{"formula": "LaPtAsO6", "sg": "P312, no. 149", "xc": "DFT (LDA)", "formation energy per atom [eV per atom]": -2.04}
{"formula": "MoIr5", "sg": "Cmmm", "case": "at 12 GPa", "xc": "DFT-PBEsol", "density of states within about 0.2 eV of the Fermi energy [states/eV per atom]": 0.704}
{"formula": "Cs2ZnCl3F2", "sg": "Amm2, no. 38", "xc": "SevenNet-l3i5 (machine-learned potential)", "Debye temperature Θ_D from the average sound velocity [K]": 142.3}
{"formula": "cesium silver cadmium oxide (CsAgCdO2)", "sg": "C2/m, no. 12", "case": "constrained to the CsNaCdO2 lattice", "xc": "DFT-HSE06", "lowest zone-centre optic mode frequency (negative when imaginary) [cm-1]": 22.13}
{"formula": "intermetallic TiAu3In2", "sg": "P4/mmm, no. 123", "xc": "DFT-HSE06", "density of states within about 0.2 eV of the Fermi energy [states/eV per atom]": 0.317, "near-E_F spin polarization [%]": 19.15, "maximum site-projected spin moment [μ_B]": 0.849}
{"formula": "Co4FeRu3", "sg": "Im-3m", "xc": "DFT-HSE06", "lowest zone-centre optic mode frequency (negative when imaginary) [cm-1]": 139.1}
{"formula": "intermetallic Ga2Al3", "sg": "R-3m, no. 166", "xc": "SevenNet-0 (machine-learned potential)", "volume per atom [Å³/atom]": 17.2}
{"formula": "Al5AsSb4", "sg": "R3m", "case": "+1.5% shear strain between [0001] and [11-20]", "xc": "DFT-HSE06", "average distance from each atom to its closest neighbor [Å]": 2.601, "d_min(As–first shell) [Å]": 2.471, "first-shell As bond distance (max.) [Å]": 2.585}
{"formula": "indium gallium aluminum phosphide (InGa3AlP5)", "sg": "R3m, no. 160", "xc": "B3LYP", "lowest zone-centre optic mode frequency (negative when imaginary) [cm-1]": 52.99}
{"formula": "cerium scandium silicide (CeScSi)", "sg": "I4/mmm, no. 139", "expt.": "a = 4.3, c = 15.8 Å (single crystal, single-crystal X-ray photographs)", "xc": "DFT-PBEsol", "a [Å]": 4.172, "length of lattice vector c [Å]": 15.57, "ρ [g/cm3]": 5.222, "average distance from each atom to its closest neighbor [Å]": 2.914}
{"formula": "Au2HgSiSe2Te2", "sg": "Fmm2, no. 42", "xc": "DFT-HSE06", "calculated lowest direct band-gap energy E_dir [eV]": 0.211}
{"formula": "VGa", "sg": "Cmmm", "xc": "DFT (LDA)", "B_0 [GPa]": 178}